DFT (r2SCAN) gives cubic Rh2NbGa [Fm-3m, #225] an average volume per atom of 15 Å3/atom.
DFT (r2SCAN) predicts that orthorhombic titanium diphosphide (TiP2) [Pnma, #62] has an average volume per atom of 14 Å3/atom.
DFT (r2SCAN) gives Na3La(O2)3 [P1] an average volume per atom of 13 Å3/atom.
DFT (r2SCAN) predicts that LaTi3TaN5 [Pmmn] has an average volume per atom of 11 Å3/atom.
DFT (r2SCAN) predicts that tetragonal KRh5P3 [P4/nmm, #129] has an average volume per atom of 18 Å3/atom.
DFT (r2SCAN) predicts that trigonal Rb2Hf9N12 [P31m, #157] has an average volume per atom of 14 Å3/atom.
r²SCAN+rVV10 predicts that AgGaTe2 [P-4m2] has an average volume per atom of 30 Å3/atom. In experiments on AgGaTe2 (I-42d), the volume is 29.51 Å³/atom (diffraction).
r²SCAN+rVV10 gives tetragonal GeSi7 [I-42m, #121] an average volume per atom of 20 Å3/atom.
DFT (r2SCAN) gives rhombohedral CoGa(BO3)2 [R-3, #148] an average volume per atom of 8 Å3/atom.
DFT (r2SCAN) predicts that trigonal Ca3O [P-3m1, #164] (without spin polarization) has an average volume per atom of 26 Å3/atom.
r²SCANh predicts that rhombohedral RbHfAsS [R3m, #160] has an average volume per atom of 26 Å3/atom.
r²SCAN+rVV10 gives rhombohedral potassium tetrabromogallate (KGaBr4) [R3c, #161] an average volume per atom of 33 Å3/atom.
optB88-vdW gives 2H-niobium diselenide an average volume per atom of 22 Å3/atom. Measurements on it find a volume of 21.44 Å³/atom (diffraction).
DFT (r2SCAN) predicts that Ti2AuC [P63/mmc] has an average volume per atom of 14 Å3/atom.
DFT (r2SCAN) gives orthorhombic Tl2ZrO3 [Cmcm, #63] an average volume per atom of 23 Å3/atom.
HSEsol gives cubic Mg8Te7S [P-43m, #215] an average volume per atom of 32 Å3/atom.
DFT (r2SCAN) predicts that hexagonal Ni3In2Sb [P6/mmm, #191] has an average volume per atom of 17 Å3/atom.
r²SCAN+rVV10 gives orthorhombic arsenic pentaselenide (As2Se5) [Fdd2, #43] an average volume per atom of 31 Å3/atom.
DFT (r2SCAN) gives spinel CoV2O4 an average volume per atom of 10 Å3/atom.
DFT (r2SCAN) gives LiSrLaMg3N4 [C2/m] an average volume per atom of 14 Å3/atom.
DFT (r2SCAN) gives V36Ga11BC12 [Pmm2] (no spin) an average volume per atom of 12 Å3/atom.
r²SCAN+rVV10 predicts that rhombohedral MgGa2Te4 [R-3m, #166] has an average volume per atom of 31 Å3/atom.
r²SCAN+U predicts that murdochite-type Ni6MnO8 [Fm-3m, #225] has an average volume per atom of 10 Å3/atom. In the lab, Ni6MnO8 (Fm-3m) shows a volume of 9.60 Å³/atom (diffraction).
hybrid DFT (HSE06) gives rhombohedral CsNdTe2 [R-3m, #166] an average volume per atom of 42 Å3/atom. When it is measured, the volume is 40.78 Å³/atom (diffraction).
r²SCAN+rVV10 gives tetragonal Cu2GaBTe4 [I-4, #82] an average volume per atom of 24 Å3/atom.
DFT (r2SCAN) gives hexagonal Be2AlCN [P63cm, #185] an average volume per atom of 8 Å3/atom.
DFT (r2SCAN) predicts that rhombohedral NaHf3Zr6Al6C12Bi2 [R-3m, #166] has an average volume per atom of 14 Å3/atom.
r²SCAN+rVV10 predicts that CuBe2InTe4 [I-4] has an average volume per atom of 26 Å3/atom.
DFT (r2SCAN) predicts that Fe2NiPt [I4/mmm] has an average volume per atom of 13 Å3/atom.
r²SCAN+rVV10 predicts that CuSbP2 [I-42d] has an average volume per atom of 21 Å3/atom.
r²SCAN+D4 predicts that rhombohedral Pr7O8Te2 [R-3m, #166] has an average volume per atom of 19 Å3/atom.
DFT (r2SCAN) predicts that xenotime yttrium phosphate has an average volume per atom of 12 Å3/atom. Measurements on it find a volume of 11.90 Å³/atom (diffraction).